Q: What does MACE-MPA-0 (machine-learned potential) give for tetragonal HfO4W (#123) (-0.75% [001] uniaxial strain)?
A: The volume is 11 Å^3/atom.

In experiments on TlCl (Pm-3m), the volume is 29.68 Å³/atom (diffraction).
Q: What does PET-MAD-S 1.6 (machine-learned potential) give for cubic thallous chloride (TlCl) (#221)?
A: The volume is 28 Å^3/atom.

Task: estimate the RPBE result for tetragonal CSi6Sn (#111) (+2.25% [001] uniaxial strain).
Answer: volume 20 Å^3/atom

Task: estimate the DFT (PBEsol) result for monoclinic HZO (HfZrO4) (#11) (+0.5% [100] uniaxial strain).
Answer: volume 11 Å^3/atom

Task: estimate the PET-OMat-S (machine-learned potential) result for orthorhombic GaIn2SeTe2 (#71) (under an applied pressure of 2 GPa).
Answer: volume 27 Å^3/atom

Q: What does PET-OMat-S (machine-learned potential) give for tetragonal Cs3O8Ta (#121)?
A: The volume is 20 Å^3/atom.

Task: estimate the PET-OMat-S (machine-learned potential) result for Nd2V2O7 (Fd-3m).
Answer: volume 13 Å^3/atom

Q: What does rigid-ion Morse (force field) give for GeSi3O8 (C2) (-0.75% biaxial strain in the (001) plane)?
A: The volume is 14 Å^3/atom.

Task: estimate the PET-OMat-S+D3(BJ) (machine-learned potential) result for trigonal Al2GaSb3 (#156).
Answer: volume 29 Å^3/atom

Task: estimate the DFT (PBE) result for hexagonal titanium aluminide (TiAl) (#187).
Answer: volume 17 Å^3/atom

As measured, LiNbO3 (R3c) has a volume of 10.62 Å³/atom (diffraction).
Task: estimate the PET-OMAD-S (machine-learned potential) result for tetragonal LN (LiNbO3) (#127).
Answer: volume 11 Å^3/atom

Task: estimate the DFT-LDA result for InGaN2 (P3m1).
Answer: volume 13 Å^3/atom

Task: estimate the r²SCAN+SOC result for cubic AgCu2In (#216) (under an applied pressure of 8 GPa).
Answer: volume 15 Å^3/atom

Task: estimate the DFT (PBEsol) result for orthorhombic AsBInSb (#25) (under an applied pressure of 4.5 GPa).
Answer: volume 21 Å^3/atom

Task: estimate the r2SCAN meta-GGA result for monoclinic GeOP2Si (#4) ((010) biaxial strain, ε = +1.5%).
Answer: volume 20 Å^3/atom

Q: What does r2SCAN meta-GGA give for Ag3CuIn4 (Pmm2) (+1.5% biaxial strain in the (001) plane)?
A: The volume is 20 Å^3/atom.

Task: estimate the DFT (PBEsol) result for orthorhombic zirconium titanate (ZrTiO4) (#65) (+1.5% [010] uniaxial strain).
Answer: volume 12 Å^3/atom

Q: What does MACE-MPA-0 (machine-learned potential) give for rhombohedral Ca3CdLa3Pb (#166)?
A: The volume is 33 Å^3/atom.

Q: What does EAM (force field) give for orthorhombic Fe2Ni3Pt3 (#47)?
A: The volume is 12 Å^3/atom.

Task: estimate the r2SCAN meta-GGA result for orthorhombic Al12Mo2NbTa (#47) (-2.4% [100] uniaxial strain).
Answer: volume 15 Å^3/atom

Experiment gives AgInS2 (R-3m) a volume of 19.76 Å³/atom (diffraction).
Task: estimate the DFT (PBE) result for orthorhombic AIS (AgInS2) (#43) (remark: doubtful: it relaxed to a cell whose proportions differ from the given one's by over 8%).
Answer: volume 25 Å^3/atom

Q: What does SevenNet-l3i5 (machine-learned potential) give for rhombohedral HfMn2O6Ti (#146) ((0001) biaxial strain, ε = -1%)?
A: The volume is 12 Å^3/atom.

Q: What does r2SCAN meta-GGA give for WPt2Si3 (Pmc21)?
A: The volume is 15 Å^3/atom.

Task: estimate the GFN1-xTB (tight binding) result for monoclinic HfO8Ti3 (#12).
Answer: volume 10 Å^3/atom